Calculated properties

When rhombohedral CuScO2 is calculated with r2SCAN, the calculated electronic band gap is 2.47 eV. In the lab, it shows an optical gap of 3.88 eV (3-layer polytype, powder, UV-vis absorption spectra). When CePdSn (P-62m) is calculated with r2SCAN (remark: the magnetic order is undecided), the maximum local magnetic moment is 1.00 Bohr magnetons, the magnetic polarization J is 0.00 T, the spin polarization ratio at the Fermi energy (absolute value) is 0.00 % and the magnetic energy difference ΔE = E_other − E_FM (lowest-energy other order) is 0.0 meV per magnetic atom. We ran r2SCAN+U+rVV10 on the (001) surface of CaMnO3 (Pnma) and found that its surface formation energy is 1.64 J/m². When orthorhombic Y4NiRh3 (Pmmm, No. 47) is calculated with r2SCAN (remark: 39% if the elements aren't told apart), the percentage of total facet area from the dominant form in the equilibrium morphology is 20 %. We ran r2SCAN on orthorhombic ordered Ga0.2Al0.8As (Imm2, No. 44) and found that its modulus of rigidity (G) is 45 GPa and its modulus of elasticity is 113 GPa. We ran r2SCAN on A15 V3Sb and found that its modulus of rigidity (G) is 85 GPa and its modulus of elasticity is 223 GPa. When triclinic Lu2ZrO5 (P-1, No. 2) is calculated with HSE06, the calculated electronic band gap is 5.11 eV. When NbPd6Ag (P4/mmm) is calculated with r2SCAN, the volume per atom is 15.4 Å³ per atom. We ran PBEsol on the (0001) surface plane of hexagonal Ti6ZnSn (P-6m2, No. 187) and found that its surface formation energy is 1.89 J/m². We ran HSE06 on orthorhombic TlPSe2S (Immm, No. 71) and found that its E_form is -0.29 eV atom⁻¹. We ran RPBE on the (0001) surface plane of trigonal TiV3C2As2 (P3m1, No. 156) and found that its DFT (RPBE) adsorption energy for H* is -0.61 eV. We ran HSE06 on Ba2SrTeO6 (R-3) and found that its calculated electronic band gap is 5.33 eV.